Simulation summary

formula	space group	experiment	method	result
SrLaAg2Pb2	P-3m1, no. 164	-	PET-MAD-S 1.6 (machine-learned potential)	bulk modulus 47 GPa
WCu4Al	Cmmm, no. 65	-	GGA-PBEsol	energy of formation 0.1 eV per atom
K2CdO2	I4/mmm, no. 139	K2CdO2 (Pbcn): volume 19.20 Å³/atom (diffraction)	r²SCAN	volume 21 Å³ per atom
WMoRu3Rh3	Amm2, no. 38	-	HISS	volume 14 Å³ per atom